Calculated properties

compound, symmetry, case, experimental value, functional, remark, average volume per atom [Å^3/atom]
Al2In2P3Sb, "R3m, rhombohedral", -, -, LDA, -, 24.5
O4WZn2, "C2/c, monoclinic", -, -, MACE-MPA-0+D3(BJ) (machine-learned potential), -, 13.7
Heusler AlNbRu2, -, -, volume 14.43 Å³/atom (diffraction), vdW-DF-cx, -, 14.6
Mg2NiO3, "Immm, orthorhombic", uniaxial strain ε = -1.5% along [100], -, GGA-PBEsol, -, 9.1
Be3CdSe3Te, "R3m, rhombohedral", -, -, revTPSS, -, 21.3
BiLi2Rb4Sb, "Amm2, orthorhombic", uniaxial strain ε = -1.5% along [001], -, r²SCAN, -, 40.3
B1 HfN, -, uniaxial strain ε = -1.2% along [111], unstrained HfN (Fm-3m): volume 11.53 Å³/atom (diffraction), PBEsol+SOC, -, 11.3
Ag2In2SSe3, "Pm, monoclinic", -, -, GGA-PBEsol, -, 26.6
Mn4ScTi, "F-43m, cubic", -, -, mBEEF, doubtful, 13.4
In2Te, R-3m, -, -, PET-MAD-S 1.6 (machine-learned potential), -, 31.5
ordered Ga0.25Al0.75N, "C2/m, monoclinic", (001) plane strained biaxially by -1%, -, GGA-PBEsol, -, 8.4
Ga3AlN4, R3m, -, -, r²SCAN, -, 11.1
O2S, "P1, triclinic", -, "O2S (Aea2): volume 18.45 Å³/atom (143 K, diffraction)", PET-MAD-S 1.6+D3(BJ) (machine-learned potential), -, 18.2
Ti4PN2S, P-6m2, -, -, HSE, -, 11.9
Cu2HfP2, P-3m1, at 4 GPa, -, r2SCAN+rVV10, -, 14.7
BaWSe4, I41/amd, -1% biaxial strain in the (001) plane, -, GGA-PBEsol, -, 34.4
CSn3, "Imm2, orthorhombic", -, -, HSE, -, 25.9
NiRhZn4, "I4/mmm, tetragonal", -, -, r²SCAN, -, 15.6
c-BP, -, uniaxial strain ε = +1% along [110], unstrained BP (F-43m): volume 11.68 Å³/atom (diffraction), GGA-PBEsol, -, 11.6
Cu3ZnAl2, P4/mmm, -, -, GAM, -, 13.4
ordered Ge0.125Si0.875, "R3m, rhombohedral", -, -, GGA-PBEsol, -, 20.3
CdZnSSe, Pmm2, +2.4% biaxial strain in the (001) plane, -, optPBE-vdW, -, 25.4
CoSiTa4, "I422, tetragonal", uniaxial strain ε = +1.6% along [110], -, SG4, -, 15.6
GePTe3, "R-3, rhombohedral", -, -, rVV10, -, 30.9
ordered Sn0.125Si0.375Ge0.5, "P3m1, trigonal", at 1.5 GPa, -, r²SCAN, -, 22.6
NO3Y4, "Pm-3m, cubic", -, -, HSE12s+SOC, -, 13.7
CuIrMo3Ti3, "R3, rhombohedral", -, -, GGA-PBEsol, -, 14.8
Cd5LiPd2, "Cmmm, orthorhombic", -, -, GGA-PBEsol, -, 17.4
AsIn3S3, "Cm, monoclinic", uniaxial strain ε = +3% along [001], -, r2SCAN+D4, -, 28.1
Se2Te, "C2/m, monoclinic", uniaxial strain ε = -1% along [001], -, optB86b-vdW, doubtful: it relaxed to a cell whose proportions differ from the given one's by over 8%, 26.9
MgTe, F-43m, -0.8% biaxial strain in the (001) plane, unstrained MgTe (P63mc): volume 33.00 Å³/atom (diffraction), GGA-PBEsol, -, 33.2
ordered Hf0.5Zr0.5B2, "Pmmm, orthorhombic", 1/1 superlattice, -, r²SCAN, -, 10.1